First-principles data

Compound; Space group; Case; measured; Theory; Remark; Result
NaTlTe2; P-4m2; -; -; GGA-PBEsol; -; volume 39.1 Å³/atom
cubic RhRuZrAg; F-43m, No. 216; -; -; LDA; -; volume 15.5 Å³/atom
tetragonal AgIrTi2; P4/mmm, No. 123; -; -; r²SCAN; -; "density of states within about 0.2 eV of the Fermi level 0.860 states/eV per atom; mean Fermi velocity 2.983 10⁵ m/s"
orthorhombic AuLuSrS3; Cmcm, No. 63; -; -; vdW-DF; -; calculated smallest direct gap 1.987 eV
cubic Cu2ZrGe; Fm-3m, No. 225; -; -; HSE06; -; lowest optical phonon at the zone centre (negative if imaginary) 135.4 cm⁻¹
TiRh2Ge; I4/mmm; -; -; HISS; -; calculated band gap 0.00 eV
tetragonal beryllium selenide (BeSe); P4/nmm, No. 129; +0.5% uniaxial strain along [100]; BeSe (F-43m): highest zone-centre phonon 501 cm⁻¹ (film, Raman scattering); LDA; without LO-TO splitting; top optical phonon 619 cm-1
tetragonal PdRb2F5; P4/mmm, No. 123; -; -; HSE12s; -; density of states within about 0.2 eV of the Fermi level 0.055 states/eV per atom
NaAg2AlF6; R-3; -; -; WC; -; energy of formation -2.32 eV/atom
tetragonal Au4TiSc3; P4/mmm, No. 123; -; -; r²SCAN; -; volume 18.8 Å³/atom
cubic TiMg6O8; Fm-3m, No. 225; -; -; r²SCAN+D3(BJ); -; calculated smallest direct gap 4.194 eV
trigonal In4P2AsSb; P3m1, No. 156; -; -; GGA-PBEsol; -; "lowest optical phonon at the zone centre (negative if imaginary) 29.50 cm⁻¹; mean lattice thermal conductivity at 300 K 11.01 W/(m K); lattice thermal conductivity across the c axis at 300 K 12.23 W/(m K); mean lattice thermal conductivity at 300 K with a single isotope of each element 11.04 W/(m K)"